Simulation summary

* monoclinic ordered Mg0.5Zn0.5S (#9): r²SCAN mean atomic volume 21 Å^3/atom
* cubic Cu (#225): DFT-LDA mean atomic volume 11 Å^3/atom [experimental value: volume 11.79 Å³/atom (293 K, diffraction)]
* triclinic Sb2S7 (#2), -3% (001) biaxial strain: rev-vdW-DF2 mean atomic volume 25 Å^3/atom
* orthorhombic CaPbSn2O6 (#25): SevenNet-l3i5 (machine-learned potential) mean atomic volume 14 Å^3/atom
* rhombohedral SrSnZr2O6 (#146), 8 GPa: GGA-PBEsol mean atomic volume 13 Å^3/atom
* rhombohedral Y3C (#166), 1 GPa: r²SCAN mean atomic volume 25 Å^3/atom
* tetragonal Ni4Cu3 (#139): GGA-PBEsol mean atomic volume 11 Å^3/atom
* monoclinic TaNb2Ni2Al7 (#8), -1.5% uniaxial deformation along [010]: PET-OMat-S (machine-learned potential) mean atomic volume 15 Å^3/atom